First-principles data

compound	space group	case	measured	functional	remark	result
MgHg2Zn2O5	C2/m	-	-	PBE	-	electronic density of states near the Fermi level (within about 0.2 eV) 0.105 states/eV per atom
PtCu2	C2/m	+3% equibiaxial strain in (001)	-	PBEsol	-	electronic density of states near the Fermi level (within about 0.2 eV) 0.451 states/eV per atom
TiCrC2	R-3m	-	-	LDA (VWN)	-	electronic density of states near the Fermi level (within about 0.2 eV) 0.481 states/eV per atom; Fermi-surface average of vF 2.875 10⁵ m/s
TaWTe4	P-6m2	-	-	LDA	-	electronic density of states near the Fermi level (within about 0.2 eV) 0.562 states/eV per atom
Ti4Al2CN	P-3m1	-	-	PBEsol	-	electronic density of states near the Fermi level (within about 0.2 eV) 0.460 states/eV per atom
LaFeO3	R-3c	-	LaFeO3 (Pnma): ordered moment = 4 μB (for Fe, 290 K, neutron powder diffraction)	SCAN	-	electronic density of states near the Fermi level (within about 0.2 eV) 0.309 states/eV per atom; spin polarization P close to the Fermi level -33.97 %; largest local spin magnetic moment μ_spin 3.642 μ_B
PtNiSi	F-43m	-	-	PBEsol	-	electronic density of states near the Fermi level (within about 0.2 eV) 0.539 states/eV per atom; Fermi-surface average of vF 5.496 10⁵ m/s
SiC	Cm	+1.6% strain along [010], no Poisson relaxation	-	LDA	-	electronic density of states near the Fermi level (within about 0.2 eV) 0.208 states/eV per atom
V2AlC MAX phase	P63/mmc	+3% strain along [0001], no Poisson relaxation	-	revTPSS	-	electronic density of states near the Fermi level (within about 0.2 eV) 0.577 states/eV per atom
AgO	P42/mmc	ε_biax = +1.5% in the (001) plane, all other strains zero	-	PBEsol	-	electronic density of states near the Fermi level (within about 0.2 eV) 0.436 states/eV per atom; Fermi-surface average of vF 3.641 10⁵ m/s; strain energy per atom 3.979 meV per atom; mean biaxial stress (tension positive) 3.252 GPa
CoNi2Si6	Immm	-0.8% biaxial strain in the (001) plane	-	PBE	-	electronic density of states near the Fermi level (within about 0.2 eV) 0.134 states/eV per atom
hexagonal MoP	-	+1.2% axial strain in the [11-20] direction	-	LDA	-	electronic density of states near the Fermi level (within about 0.2 eV) 0.415 states/eV per atom; Fermi-surface average of vF 5.952 10⁵ m/s
1T-TiSSe	-	-	-	rev-vdW-DF2	-	electronic density of states near the Fermi level (within about 0.2 eV) 0.231 states/eV per atom; Fermi-surface average of vF 3.495 10⁵ m/s; Hill-averaged shear modulus GH 26.82 GPa; Hill Young's modulus EH 65.24 GPa; elastic stiffness coefficient c11 121.0 GPa; elastic stiffness coefficient c12 26.34 GPa
MnB2	P6/mmm	at the lattice parameters of TiB2	unstrained MnB2 (P6/mmm): ordered moment = 2.6 μB (powder, for Mn, neutron diffraction)	WC	-	electronic density of states near the Fermi level (within about 0.2 eV) 0.546 states/eV per atom; Fermi-surface average of vF 3.295 10⁵ m/s; spin polarization P close to the Fermi level 10.76 %; largest local spin magnetic moment μ_spin 2.221 μ_B
Ag2PbGeO4	P-3m1	at 6 GPa	-	r2SCAN	-	electronic density of states near the Fermi level (within about 0.2 eV) 0.343 states/eV per atom
ordered Ga0.5Al0.5Ni	Fm-3m	-	-	PBE	-	electronic density of states near the Fermi level (within about 0.2 eV) 0.438 states/eV per atom; Fermi-surface average of vF 7.068 10⁵ m/s
AgCu3Ni2Sn2	Pmm2	+1.5% axial strain in the [100] direction	-	LAK	-	electronic density of states near the Fermi level (within about 0.2 eV) 0.411 states/eV per atom
AuPd	P4/mmm	at the lattice parameters of AuCu	-	MS2	-	electronic density of states near the Fermi level (within about 0.2 eV) 0.765 states/eV per atom
AuInS2	-	2D form, at the lattice parameters of AuInSe2	-	WC	doubtful	electronic density of states near the Fermi level (within about 0.2 eV) 0.137 states/eV per atom
Ni3In2PBr	R3m	-1% equibiaxial strain in (0001)	-	r2SCAN	-	electronic density of states near the Fermi level (within about 0.2 eV) 0.438 states/eV per atom
IrCoAgAl	F-43m	-	-	PBE	-	electronic density of states near the Fermi level (within about 0.2 eV) 1.095 states/eV per atom; Fermi-surface average of vF 2.638 10⁵ m/s; spin polarization P close to the Fermi level -70.33 %; largest local spin magnetic moment μ_spin 1.220 μ_B; Drude plasma energy ħω_p averaged over directions 4.837 eV; ρ0λ averaged over transport directions 9.143 10⁻¹⁶ Ω m²
Ta2HfC3	I4/mmm	-	-	rSCAN	-	electronic density of states near the Fermi level (within about 0.2 eV) 0.271 states/eV per atom
WZrSeTe3	P3m1	-	-	rev-vdW-DF2	-	electronic density of states near the Fermi level (within about 0.2 eV) 0.337 states/eV per atom
CuSnO2	P4mm	-	-	PBE+D3(BJ)	-	electronic density of states near the Fermi level (within about 0.2 eV) 0.393 states/eV per atom; Fermi-surface average of vF 3.505 10⁵ m/s
GaBPSb	Pmm2	-	-	rVV10	-	electronic density of states near the Fermi level (within about 0.2 eV) 0.387 states/eV per atom; Fermi-surface average of vF 6.941 10⁵ m/s
TaCu	P4/nmm	-	-	r2SCAN	-	electronic density of states near the Fermi level (within about 0.2 eV) 0.894 states/eV per atom; Fermi-surface average of vF 3.369 10⁵ m/s
NbWSe3Te	P3m1	-	-	LDA	-	electronic density of states near the Fermi level (within about 0.2 eV) 0.666 states/eV per atom
PtAs2	Pnnm	-	-	r2SCAN	-	electronic density of states near the Fermi level (within about 0.2 eV) 0.088 states/eV per atom
Mn2Fe3	Fmmm	ε_biax = -3.6% in the (001) plane, all other strains zero	-	PBEsol	-	electronic density of states near the Fermi level (within about 0.2 eV) 1.258 states/eV per atom; spin polarization P close to the Fermi level 32.42 %; largest local spin magnetic moment μ_spin 1.896 μ_B; strain energy per atom 58.20 meV per atom; mean biaxial stress (tension positive) -26.84 GPa
CoNiGeSi	P21	-	-	LDA	-	electronic density of states near the Fermi level (within about 0.2 eV) 0.478 states/eV per atom
Ni3Pd	Fm-3m	-	-	PBE	-	electronic density of states near the Fermi level (within about 0.2 eV) 1.556 states/eV per atom; Fermi-surface average of vF 2.420 10⁵ m/s; spin polarization P close to the Fermi level -66.88 %; largest local spin magnetic moment μ_spin 0.663 μ_B
Hf2Li	I4/mmm	at the lattice parameters of Hf2Ag	-	LDA	-	electronic density of states near the Fermi level (within about 0.2 eV) 0.574 states/eV per atom; Fermi-surface average of vF 4.050 10⁵ m/s